DFT (r2SCAN) run on AlSiS3 (R-3) finished: r2SCAN electronic dielectric constant = 5.53
Our DFT code (r²SCAN) run on SnO with Li impurities at 10^17 cm⁻³, grown at 400 °C under conditions corresponding to 1 on a scale from anion-poor (0) to anion-rich (1) (remark: in holes, at the solubility limit) finished: log₁₀(doping limit/cm⁻³) = 19.66
VASP (PBEsol) run on BP with Be impurities at 10^18.2 cm⁻³, grown at 1100 °C under conditions corresponding to 0.4 on a scale from anion-poor (0) to anion-rich (1) (remark: in holes, at the solubility limit) finished: log₁₀(doping limit/cm⁻³) = 19.68
r²SCAN (on a learned potential's structures, which DFT didn't relax again where its forces were small, with any size correction from that potential's own relaxations) run on PtCa4O6 (R-3c, no. 167), ion: Cu, by: interstitial, directions: 1 finished: Cu interstitial migration barrier = 0.55 eV
VASP (PBEsol with hybrid band edges) run on 750 °C-grown Ge with 10^20/cm³ Ga doping finished: log10 p (cm^-3) = 20.00, acceptor level measured from the valence-band edge = 0.00817 eV, log₁₀ of the concentration of compensating charges in cm⁻³ = 12.64
DFT (r2SCAN) run on Ni4SmSb (Cmmm, no. 65) (remark: 4f moments left out; the magnetic order is undecided) finished: largest atomic magnetic moment = 0.14 μB, saturation magnetization = 0.06 T, spin polarization ratio at the Fermi energy (absolute value) = 4 %, energy change from FM to the most stable non-FM ordering = 0.0 meV per magnetic atom
r²SCAN+rVV10 run on spinel CdIn2Se4 (Fd-3m) finished: theoretical smallest direct gap = 0.92 eV [expt.: CdIn2Se4 (P-42m): smallest direct gap 1.72 eV (photocurrent spectral response in a photoelectrochemical cell)]
embedded-cluster CASCI(3,5) on r²SCAN orbitals run on Cs2NaInCl6:Cr³⁺ at 1 GPa finished: energy of the ²E state = 1.723 eV, vertical ⁴A_2 → ⁴T_2 transition energy = 1.384 eV, photon energy of the emitted light = 1.060 eV